Computed values

Task: estimate the GW (G0W0@PBE) result for CS₁₄ (space group R3̄m, No. 166) (at 2 GPa).
Answer: theoretical smallest direct gap 3.973 eV

Task: estimate the rVV10 result for C₃H₉ClSi (space group P2₁/m, No. 11) (under biaxial strain of +3% in the (100) plane).
Answer: mean electron mass 0.54 electron masses

Q: What does CAM-B3LYP give for 2H-ScCuO₂ ([112̄0], [11̄00] shear strain component = +4.5%)?
A: The theoretical band gap is 6.8 eV.
In the lab, unstrained ScCuO2 (phase not stated) shows an optical gap of 3.3 eV.

Q: What does DFT-r2SCAN give for triclinic copper tungstate (space group P1̄, No. 2)?
A: The volume is 11 Å³ per atom.
Experiment gives CuWO4 (P-1) a volume of 11.10 Å³/atom (diffraction).

Q: What does DFT-PBEsol give for TiMnCo4 (space group F-43m) (+3% biaxial strain in the (001) plane, other dimensions held)?
A: The density of states within about 0.2 eV of the Fermi level is 1.109 states/eV per atom, the spin polarisation near the Fermi level is -58.44 %, the largest spin moment on one atom is 3.431 μB, the magnetocrystalline anisotropy (positive for an easy axis) is 0.033 meV/atom, the magnetocrystalline anisotropy per volume (positive for an easy axis) is 0.429 MJ/m³ and the orbital moment of the most magnetic element is 0.025 μB.

Task: estimate the PET-OMAD-S+D3(BJ) (machine-learned potential) result for ZrPt₂S₆ (space group C2/m, No. 12) (ε_[010] = -0.5%, uniaxial) (remark: doubtful: it relaxed to a cell whose proportions differ from the given one's by over 8%).
Answer: energy relative to the unstrained cell 0.212 meV/atom and uniaxial stress, positive in tension -0.721 GPa

Task: estimate the DFT-PBEsol result for AgPtCuAl₅ (space group P4mm, No. 99) (ε_[001] = -1.5%, uniaxial).
Answer: density of states within about 0.2 eV of the Fermi level 0.303 states/eV per atom, energy relative to the unstrained cell 1.226 meV/atom and uniaxial stress, positive in tension -1.512 GPa

Q: What does DFT-r2SCAN give for TaNb6WC4 (space group P3m1) (+1% biaxial strain in the (0001) plane)?
A: The strain normal to the (0001) plane is -0.582 %.

Q: What does DFT-PBEsol give for PbSn₂HgS₄ (space group Cmmm, No. 65)?
A: The density of states within about 0.2 eV of the Fermi level is 0.157 states/eV per atom.

Q: What does HSE06+D3 give for C2H7N3O2 (space group P-1) (at 4 GPa)?
A: The lattice constant a is 4.036 Å, the lattice constant b is 6.138 Å, the lattice constant c is 8.177 Å, the density is 1.813 g/cm³, the mean distance to the nearest neighbour is 1.122 Å and the shortest distance from N to its first shell of neighbours is 1.027 Å.
As measured, C2H7N3O2 (P-1) has a = 4.345, b = 6.295, c = 8.543 Å (single crystal, 293 K, single-crystal X-ray diffraction, on the paper's own axes).

Task: estimate the DFT-PBEsol result for AuSb₃O₆ (space group P2/m, No. 10) (at 15 GPa).
Answer: volume 13 Å³ per atom

Q: What does SevenNet-l3i5 (machine-learned potential) give for HfZrGe2O8 (space group Pm)?
A: The energy of formation is -2.4 eV per atom.